Computed values

Within HSE06, scheelite-type silver pertechnetate in I4_1/a, tetragonal is found to have a computed least direct gap of 2.93 eV. Within r²SCAN, lithium orthoborate (Li3BO3) in P2_1/c, monoclinic is found to have a volume of 8.6 Å³ per atom. Experimentally, Li3BO3 (P21/c) has a volume of 8.74 Å³/atom (diffraction). O6 Ti1 V2 in Cm, monoclinic was studied in r2SCAN+U, where its largest atomic moment equals 0.78 μB, its magnetisation equals 0.00 T and its lead of parallel spins over the best other order equals -1 meV per magnetic atom. the (211) Mn1 Pd2 Sn1 surface in Fm-3m, cubic was studied in r²SCAN, where its surface energy equals 1.25 J/m². zinc-blende GaAs in F-43m was studied in r2SCAN+rVV10, where its density equals 5.34 g/cm³, its energy above competing phases equals -441 meV/atom and its cohesive energy equals 3.49 eV/atom. Experimentally, it has a density of 5.317 g/cm³ (zincblende) and a cohesive energy of 146 kcal/mol (ZnS type, atomization enthalpy at 298 K, thermochemical cycle). Ni2 O9 V4 in Cc, monoclinic was studied in r2SCAN+U, where its bulk modulus equals 211 GPa. Al1 Ni1 Si2 in Cmce, orthorhombic (non-spin-polarized) was studied in r²SCAN, where its computed band gap equals 0.00 eV. Within PBEsol+DMFT at 600 K with a fixed double counting, paramagnetic, Cs1 Ta1 Te3 in P6_3/mmc, hexagonal is found to have a paramagnet's gap by DMFT of 0.0 eV, a mass enhancement by DMFT of 1.00, an electronic heat capacity coefficient γ by DMFT, per formula unit of 2.9 mJ/(mol K²), a largest instantaneous local moment along one axis by DMFT of 1.63 μB and a paramagnet's largest lasting local moment along one axis by DMFT of 0.00 μB. Within r²SCAN, the (001) surface of MnNi2 in Cmmm is found to have a surface energy of 2.30 J/m². Within r²SCAN, GaSbO4 in I41md is found to have a net moment of 0.00 μB per atom. Within r²SCAN, F6 Pb1 Ru1 in P-1, triclinic is found to have a shear modulus of 11 GPa and a Young's modulus of 30 GPa. Mn3Al5 in I4/mmm was studied in r²SCAN, where its largest atomic moment equals 3.16 μB, its magnetisation equals 0.29 T, its size of the spin polarisation at Fermi level equals 24 % and its lead of parallel spins over the best other order equals -40.9 meV per magnetic atom. Within r²SCAN, a (110) slab of BGGS (BaGa2GeS6) in P1, triclinic is found to have a surface energy of 0.47 J/m². schreibersite (triiron phosphide) was studied in r²SCAN, where its volume equals 11.4 Å³ per atom. Within r²SCAN, scheelite-type calcium tungstate is found to have a computed band gap of 4.60 eV. As1 Ni1 O3 in P-31m, trigonal was studied in r2SCAN+U, where its computed least direct gap equals 2.96 eV and its computed band gap with spin-orbit coupling equals 2.41 eV.